cubic SrTiO3 [Pm-3m] | MACE-MPA-0 (machine-learned potential) | shear modulus (Hill average): 108.2 GPa | Young's modulus (Hill average): 269.0 GPa | elastic constant C11: 313.9 GPa | elastic constant C12: 103.9 GPa | elastic constant C44: 110.5 GPa | Poisson's ratio (Hill average): 0.242; vs experiment: shear modulus = 117 GPa (perovskite, isotropic aggregate value), Young's modulus = 285 GPa, C11 = 311.6 GPa (cubic perovskite, single crystal, 295 K, resonant ultrasound spectroscopy), C12 = 102.7 GPa (single crystal, 300 K), C44 = 123.6 GPa (single crystal, 293 K, ultrasonic), Poisson's ratio = 0.232 (bulk)
rhombohedral AgZn<sub>3</sub>SbO<sub>6</sub> [R-3c] | SevenNet-l3i5 (machine-learned potential) | volume: 13.0 Å³/atom
orthorhombic Ba<sub>2</sub>ScTaO<sub>6</sub> [Pmm2], -3% biaxial strain in the (010) plane, other dimensions held | RPBE | calculated smallest direct gap: 1.186 eV; vs experiment: unstrained Ba2ScTaO6 (Fm-3m): band gap = 4.66 eV (powder, diffuse reflectance)
rhombohedral Nb<sub>4</sub>TaN<sub>5</sub> [R-3m] | PET-OMat-S (machine-learned potential) (remark: without LO-TO splitting) | highest zone-center phonon frequency: 520 cm-1
BaSrHf2O6 [P4/mmm], P4/mmm order with 67% unlike pairs | PBE | energy relative to the P4/mmm order with 33% unlike pairs: 1.907 meV/atom
monoclinic Sn<sub>3</sub>GeSi<sub>2</sub>N<sub>8</sub> [Pm], +1.5% biaxial strain in the (001) plane | PBEsol | volume: 13.8 Å³/atom
monoclinic BiSbSe<sub>3</sub> [C2/m] | r²SCAN+D3(BJ) | formation energy: -0.31 eV/atom
hexagonal TaPbSe<sub>2</sub> [P-6m2], -2% uniaxial strain along [11-20] | SevenNet-l3i5 (machine-learned potential) | energy relative to the unstrained cell: 1.212 meV/atom | uniaxial stress, positive in tension: -1.790 GPa